Simulation summary

r²SCAN run on Sc2S3 (space group Pnma) finished: bulk modulus = 92 GPa
r²SCAN run on rhombohedral LiRhTe2 (space group R-3m) finished: bulk modulus = 46 GPa
r²SCAN run on triclinic Cs4Li4Cu2Ga2Se5S3 (space group P1) finished: bulk modulus = 26 GPa
r²SCAN run on hexagonal Nb8Ga3N4 (space group P-6m2) finished: bulk modulus = 202 GPa
r²SCAN run on Sc5Ti4N7 (space group C2/m) finished: bulk modulus = 193 GPa
r2SCAN+rVV10 run on monoclinic LiGdZn2N16H32Cl8 (space group P2/m) finished: bulk modulus = 29 GPa
r2SCAN+rVV10 run on trigonal Tl2Te (space group P-3m1) finished: bulk modulus = 23 GPa
r2SCAN+U run on triclinic La16Ni7VO24F16 (space group P-1) finished: bulk modulus = 107 GPa
r²SCAN run on FrPaO3 (space group Pm-3m) finished: bulk modulus = 141 GPa
r2SCAN+rVV10 run on CsBa4Sn4 (space group Pmmn) finished: bulk modulus = 11 GPa
r²SCAN run on orthorhombic ReRuP (space group Pnma) finished: bulk modulus = 294 GPa
r²SCAN run on triclinic Ba3V6O17(O2) (space group P1) finished: bulk modulus = 55 GPa
r²SCAN run on zinc-blende MgTe finished: bulk modulus = 37 GPa
r2SCAN+rVV10 run on ZnP2 (space group Pna21) finished: bulk modulus = 80 GPa [lab value: ZnP2 (P43212): bulk modulus = 63.6 GPa (by ultrasound, on a single crystal)]
r²SCAN run on hexagonal TiNiPd2 (space group P6_3/mmc) finished: bulk modulus = 199 GPa
r2SCAN+rVV10 run on cubic LiSr4B3N6 (space group Im-3m) finished: bulk modulus = 82 GPa
r2SCAN+D4 run on monoclinic CuRhTe4 (space group P2/m) finished: bulk modulus = 40 GPa
r²SCAN run on cubic Sc4Pd3Sn (space group Im-3m) finished: bulk modulus = 108 GPa
r2SCAN+U+rVV10 run on triclinic CuMgTeSe3O10 (space group P-1) finished: bulk modulus = 68 GPa
r2SCAN+U run on Na3Sc2V3O12 garnet finished: bulk modulus = 81 GPa
r²SCAN run on trigonal SeS (space group P3_221) finished: bulk modulus = 12 GPa
r²SCAN run on tetragonal BaPdSnSe4 (space group I4/mcm) finished: bulk modulus = 26 GPa
r²SCAN run on Hf5ZrN5 (space group C2/m) finished: bulk modulus = 247 GPa
r²SCAN run on monoclinic Na2CeO3 (space group C2/m) finished: bulk modulus = 70 GPa